DFT results

An iridium substitutional on vanadium (Ir_V) (12-fold site) in vanadium boride (V3B2) (P4/mbm, No. 127) (1 in every 18 substituted) was studied in HSE06, where its density of states within about 0.4 eV of the Fermi energy equals 0.298 states/eV per atom.
Within r²SCAN, TiNb2TaCo4Si4 (Pmm2) (remark: doubtful: it includes the strain energy of another functional's geometry) is found to have an energy of mixing ΔE_mix (reference states: Ti3TaCo4Si4 and Nb3TaCo4Si4, both in space group Pmm2) of 34.95 meV per atom.
Experiment gives Co (Fm-3m) a mean surface energy of 1.95 J/m² (solid-vapour, near melting point). Within LDA, the (111) surface of Co (Fm-3m) (6.0 Å film) (remark: doubtful: it includes the strain energy of another functional's geometry) is found to have a surface energy γ of 2.8 J m-2.
Within r²SCAN, a gold substitutional on ruthenium (Au_Ru) (14-fold site) in CaNb2Ru3 intermetallic (P4/mmm, No. 123) (1 in every 12 substituted) is found to have a density of states within about 0.4 eV of the Fermi energy of 0.602 states/eV per atom.
Within PBEsol, gold indium antimonide (Au5In2Sb2) (P-3m1, No. 164) (remark: without LO-TO splitting) is found to have a highest-frequency Γ mode without LO–TO splitting of 137 1/cm.
Within SevenNet-0 (machine-learned potential), Mn6Co5Pt intermetallic (Immm, No. 71) is found to have a formation energy from the elements of 0.0 eV/atom.
The (110) surface plane of Y4Au5In intermetallic (P4/mmm, No. 123) (7.5 Å thick film) was studied in HSE06, where its calculated VBM–CBM gap equals 0.0 eV.
Within LDA, a sulfur substitutional on tellurium (S_Te) (site 4 of 4) in platinum palladium telluride (PtPd3Te8) (P-3m1, No. 164) (doped with 12.5% sulfur) is found to have a density of states within about 0.4 eV of the Fermi energy of 0.448 states/eV per atom.
Within PBEsol, Sn substituting for Cd in CdSiP2 (I-42d) (1 in 8) (remark: doubtful) is found to have a net μ_spin per cell of 0.345 μB and a largest atomic spin magnetic moment of 0.052 μB.
francium sodium lithium telluride (Fr4NaLi3Te4) (I-42m, No. 121) was studied in PET-MAD-S 1.6 (machine-learned potential), where its volume equals 38 Å3/atom.
When TaB2 (P6/mmm) is measured, the volume is 8.81 Å³/atom (diffraction). hexagonal TaB2 was studied in r²SCAN, where its volume equals 9 Å3/atom.
Bi2Se2Te (R3m) was studied in r2SCAN+D4, where its hole effective mass m_h* harmonically averaged over directions equals 0.339 m_0.
In experiments on undoped AgCl (Fm-3m), the band gap is 3.25 eV (0 K, indirect). Within PBEsol, a tellurium substitutional on chlorine (Te_Cl) in rocksalt AgCl (Fm-3m, No. 225) (doped with 3.7% tellurium) is found to have a calculated largest spacing between adjacent energy levels near the Fermi level of 0.380 eV and a calculated energy gap between occupied and unoccupied states of 0.000 eV.
Within HSE03, Fe9Al2Ga (P-3m1) is found to have a density of states within about 0.4 eV of the Fermi energy of 0.509 states/eV per atom, a degree of spin polarisation around E_F of -46.67 %, a largest atomic spin magnetic moment of 3.028 μB and an energy of mixing ΔE_mix (reference states: Fe3Ga and Fe3Al, both in space group Pm-3m) of 0.737 meV per atom.
A two-dimensional crystal of aluminum chloride (AlCl3) (R-3, No. 148) (1-layer) was studied in HLE17, where its calculated min. direct gap equals 6.369 eV.
Within HSE06, the (11-20) surface plane of beryllium zinc sulfide (BeZn4S5) (R3m, No. 160) (5.6 Å thick film) is found to have an average distance from each atom to its closest neighbor of 2.214 angstrom, a film thickness t from the outermost nuclear positions of 4.085 angstrom and a shortest interatomic distance d_min of 2.012 angstrom.